Computed values

Calculations on a neutral Al vacancy (5-fold site) in BaAuAl6 (P4/mmm) (32-atom cell) with r2SCAN+SOC yield a density of states within about 0.4 eV of the Fermi level of 0.267 states/eV per atom.
With r2SCAN+SOC, we obtain for Ti6WIr5 (Cmmm) a density of states within about 0.4 eV of the Fermi level of 0.823 states/eV per atom.
Calculations on Pt5GaP (P4/mmm) with HSE yield a density of states within about 0.4 eV of the Fermi level of 0.129 states/eV per atom.
Calculations on Ti15PtC10 (R3m) with HSE03 yield a density of states within about 0.4 eV of the Fermi level of 0.431 states/eV per atom.
Calculations on Sc replacing Ti (ScTi) in tetragonal YTi₂Co₃ (No. 123) (1 out of 8) with HSE yield a density of states within about 0.4 eV of the Fermi level of 0.357 states/eV per atom, a spin polarisation near the Fermi level of 42.93 %, a net spin moment of the cell of 7.855 μB and a largest spin moment on one atom of 1.760 μB.
With r2SCAN-L, we obtain for tetragonal Pt₇AlGe₂ (No. 139) a density of states within about 0.4 eV of the Fermi level of 0.415 states/eV per atom.
Calculations on L12 FePd₃ (No. 221) with MS-PBEl yield a density of states within about 0.4 eV of the Fermi level of 0.783 states/eV per atom, a spin polarisation near the Fermi level of -43.72 % and a largest spin moment on one atom of 3.426 μB. Experiment gives it an ordered moment of 2.86 μB (for Fe, ordered alloy, neutron diffraction).
With HSE, we obtain for Ag replacing Mg (AgMg) in tetragonal Ba₂MgGa₇ (No. 115) (1 out of 4) a density of states within about 0.4 eV of the Fermi level of 0.257 states/eV per atom.
Calculations on neutral antisite Mn on the Co sublattice (MnCo) in rhombohedral Mn₄Co₃ (No. 148) (cell size N_atoms = 28) with GGA-PBEsol (remark: doubtful) yield a density of states within about 0.4 eV of the Fermi level of 0.891 states/eV per atom, a spin polarisation near the Fermi level of 49.02 %, a net spin moment of the cell of 48.81 μB and a largest spin moment on one atom of 2.720 μB.
With r2SCAN-L, we obtain for neutral antisite Ir on the Ge sublattice (IrGe) (site 1 of 2) in tetragonal SrLaIr₄Ge₄ (No. 123) (cell size N_atoms = 30) a density of states within about 0.4 eV of the Fermi level of 0.390 states/eV per atom.
With r²SCAN, we obtain for a neutral vacancy on the Al sublattice (VAl) in tetragonal Ti₂ZnAl (No. 123) (cell size N_atoms = 32) a density of states within about 0.4 eV of the Fermi level of 0.924 states/eV per atom.
With HSEsol, we obtain for TiTaMoRu (F-43m) a density of states within about 0.4 eV of the Fermi level of 0.585 states/eV per atom.
Calculations on trigonal Ni₉Hf₄Ti₅ (No. 157) with SCAN yield a density of states within about 0.4 eV of the Fermi level of 0.747 states/eV per atom, a spin polarisation near the Fermi level of 18.48 % and a largest spin moment on one atom of 0.469 μB.
Calculations on tetragonal Mg₅AgZn₂ (No. 140) with DFT-LDA yield a density of states within about 0.4 eV of the Fermi level of 0.313 states/eV per atom.
With HSE03, we obtain for Zn substituting for Pt (site 3 of 4) in MoPt9In2 (P4/mmm) (1 in 18) a density of states within about 0.4 eV of the Fermi level of 0.450 states/eV per atom.
Calculations on a neutral Ta vacancy in Sr3Ta4O12 (Im-3) (38-atom cell) with DFT-LDA yield a density of states within about 0.4 eV of the Fermi level of 0.214 states/eV per atom.
Calculations on a neutral vacancy on the Si sublattice (VSi) in tetragonal CaFe₂Si₂ (No. 139) (cell size N_atoms = 25) with HSE yield a density of states within about 0.4 eV of the Fermi level of 0.353 states/eV per atom, a spin polarisation near the Fermi level of -2.04 %, a net spin moment of the cell of 25.65 μB and a largest spin moment on one atom of 2.935 μB.
Calculations on Cl replacing Se (ClSe) (next to 3 W) in rhombohedral TaWS₂Se₂ (No. 160) (1 out of 8) with r²SCAN (remark: doubtful: the average over energy may be far from the value at the Fermi level itself, and can even change the other way) yield a density of states within about 0.4 eV of the Fermi level of 0.380 states/eV per atom.
With DFT-LDA, we obtain for a neutral vacancy on the Sb sublattice (VSb) (site 2 of 4) in orthorhombic ordered Sb₂Se₀.₅Te₂.₅ (No. 44) (cell size N_atoms = 30) (remark: doubtful: the cells may differ in a second way, such as a distortion that only some of them made, so their differences needn't come from the stated change) a density of states within about 0.4 eV of the Fermi level of 0.514 states/eV per atom.
With HSE, we obtain for Ir substituting for Ru in Zr2RuZn (P4/mmm) (1 in 8) a density of states within about 0.4 eV of the Fermi level of 0.346 states/eV per atom.
With GGA-PBEsol, we obtain for neutral antisite Ir on the Al sublattice (IrAl) in trigonal Y₃IrAl₃SnGe (No. 143) (cell size N_atoms = 27) a density of states within about 0.4 eV of the Fermi level of 0.371 states/eV per atom.
With GGA-PBEsol, we obtain for neutral antisite Al on the Ti sublattice (AlTi) in trigonal TiNiAl₂ (No. 156) (cell size N_atoms = 36) a density of states within about 0.4 eV of the Fermi level of 0.638 states/eV per atom.
With optB88-vdW, we obtain for Lu substituting for Sc (site 1 of 3) in Sc5SiS5 (C2/m) (1 in 20) a density of states within about 0.4 eV of the Fermi level of 0.232 states/eV per atom.
Calculations on trigonal Fe₂N (diiron nitride) (No. 162) with SCAN yield a density of states within about 0.4 eV of the Fermi level of 0.841 states/eV per atom, a spin polarisation near the Fermi level of -31.61 % and a largest spin moment on one atom of 2.051 μB. In experiments on Fe2N (Pbcn), the ordered moment is 0.06 μB (for Fe, average moment per Fe).